formula & space group & system & theory & remark & result & lab value \\
\hline
α-lead(IV) oxide & Pbcn, orthorhombic & uniaxial strain ε = +1% along [100] & LDA & - & E$_{strain}$ 0.357 meV per atom; stress along the uniaxial loading direction (positive for tension) 0.944 GPa & - \\
hafnium orthosilicate & I4$_{1}$/amd, tetragonal & -2% equibiaxial strain in (110) & PBEsol & without LO-TO splitting & highest optical phonon frequency at Γ 1036 1/cm & unstrained HfSiO4 (I41/amd): highest zone-centre phonon 1018 cm⁻¹ (Raman spectroscopy) \\
barium metasilicate & R$\bar{3}$m, rhombohedral & +1.2% equibiaxial strain in (11$\bar{2}$0) & r2SCAN & - & c-axis length 20.21 Å; theoretical density 5.879 g cm⁻³; ⟨d$_{NN}$⟩ 2.012 Å; shortest Si–neighbor distance in the first coordination shell 1.796 Å; largest Si–ligand distance in the first coordination shell 1.894 Å; strain along the (11$\bar{2}$0) plane normal -0.600 % & unstrained BaSiO3 (P212121): density 4.4 g/cm³ (given as specific gravity) \\
Hf$_{4}$InC$_{2}$As & P$\bar{6}$m2, hexagonal & - & PBEsol & - & elastic constant C$_{33}$ 273.9 GPa; elastic constant C$_{44}$ 107.2 GPa; ν$_{H}$ 0.238; v$_{L}$ (polycrystal) 4.907 km/s; S-wave velocity of the polycrystalline material 2.878 km/s; elastic Debye temperature θ$_{D}$ 374.2 K & - \\
NbPt & Pmma & +1.8% shear strain between [010] and [001] & SG4 & - & lowest Γ-point phonon frequency excluding acoustic modes (imaginary reported as negative) 92.53 1/cm & - \\
Cs2Ag2ZrS3Se & P1 & - & optB88-vdW & - & calculated minimum direct band gap 2.343 eV & - \\
CoWF$_{6}$ & R$\bar{3}$, rhombohedral & - & HSE12s & - & atomic volume 14.2 Å3/atom & - \\
Cd2HgSe3 & Cc & - & optPBE-vdW & - & atomic volume 30.5 Å3/atom & - \\
Y$_{2}$SiAlC & P4/mmm, tetragonal & - & PET-OMat-S (machine-learned potential) & - & heat of formation -0.44 eV atom⁻¹ & - \\
Cs$_{2}$KRbCa$_{4}$Sb$_{4}$ & I4mm, tetragonal & uniaxial strain ε = -1.5% along [100] & r2SCAN & - & atomic volume 41.7 Å3/atom & - \\
Zr$_{4}$NiGa & I422, tetragonal & - & HSEsol & - & calculated VBM–CBM gap 0.00 eV & - \\
B20 RuGe & - & uniaxial strain ε = -2% along [001] & PET-OMat-S (machine-learned potential) & - & lowest Γ-point phonon frequency excluding acoustic modes (imaginary reported as negative) 100.4 1/cm & - \\
Au$_{2}$SiTe$_{3}$ & Cmc2$_{1}$, orthorhombic & - & HSE06+D3(BJ) & - & calculated VBM–CBM gap 1.06 eV & - \\
Ba2Ag2SeTeH2 & P4mm & - & PBEsol & - & bulk modulus B 41 GPa & - \\
ScRhPdCd & F-43m & - & PET-OMat-S (machine-learned potential) & - & atomic volume 17.2 Å3/atom & - \\
GeMo3C3Sn & Amm2 & - & BEEF-vdW & - & D(E) averaged from about 0.2 eV below to about 0.2 eV above E$_{F}$ 0.378 states/eV per atom & - \\